First-principles data

With DFT (PBEsol), we obtain for the neutral Au(Al) defect in AlAu4ScMg2 in R-3m (32-atom cell) a density of states within about 0.4 eV of the Fermi level of 0.402 states/eV per atom.
With TPSS, we obtain for the As(O) defect in double perovskite TaAlSr2O6 in Fm-3m (1 in 24) (remark: doubtful: it includes the strain energy of another functional's geometry) a substitution energy of 9.54 eV.
Calculations on Ba2CaMgCd2P2As2 in Cm with DFT (PBEsol) yield a bulk modulus of 51 GPa.
Calculations on Ni5Si(0 1 0) in Cmmm (20.4 Å film) with DFT (PBEsol) yield a mean distance to the nearest neighbour of 2.403 Å, a distance between the film's outermost nuclei of 18.57 Å and a shortest distance between two atoms of 2.365 Å.
Calculations on the (010) surface of Ag2GeS3 in Cc (18.1 Å film) with r2SCAN meta-GGA yield a theoretical band gap of 1.25 eV. Experimentally, bulk Ag2GeS3 (Cmc21) has a band gap of 1.98 eV (optical absorption edge).
Calculations on ordered Ga0.5Al0.5As0.5Sb0.5(1 0 0) in Pmm2 (10.5 Å film) with r2SCAN meta-GGA yield an ionization potential of 4.90 eV.
Calculations on the Na(Ba) defect (site 2 of 2) in ZnBa2O3 in C2/c (1 in 8) with DFT (PBEsol) (remark: doubtful) yield a substitution energy of 3.90 eV.
Calculations on Y2La4C3Se3 in C2/m with HSEsol (remark: doubtful) yield a mean electron mass of 0.18 electron masses.